Calculated properties

According to r2SCAN meta-GGA, S on the Cl site (S_Cl) in a sheet of LiO₂Cl (1 in 8) has a total spin magnetic moment of the cell of 1 μB.
According to DFT (PBEsol), the orthorhombic InSc₂Y₃N₆(010) surface (Cmmm) (21.3 Å film) has a VBM depth below vacuum of 3.47 eV.
According to DFT (PBEsol), Gd2Sn2O7 (Fd-3m) has a calculated widest band gap in the vicinity of the Fermi level of 2.785 eV and a calculated occupied-unoccupied gap of 2.785 eV. In experiments on it, the band gap is 4.9 eV (experimental value quoted from Pei et al.).
According to PET-OMat-S (machine-learned potential), HfTaSi2C4 (P3m1) (remark: without LO-TO splitting) has a top zone-centre optical mode of 772 cm⁻¹.
According to HISS, the cubic NiIrScY(110) surface (F4̄3m) (9.2 Å film) (remark: doubtful: it includes the strain energy of another functional's geometry) has a surface energy per unit area of 1.34 J/m^2.
At the DFT (PBEsol) level, rhombohedral Zn₄CdS₂Se₃ (R3m) shows an average volume per atom of 22.1 Å3/atom.
At the HSE06 hybrid DFT level, F on the O site (F_O) in tetragonal WFr₂OCl₅ (I4mm) (1 in 4) (remark: doubtful: it includes the strain energy of another functional's geometry) shows a substitution energy of -0.13 eV.
At the DFT (PBEsol) level, the trigonal Pt₂Sc₃(101̄0) surface (P3̄m1) (11.8 Å film) shows a surface energy per unit area of 1.83 J/m^2.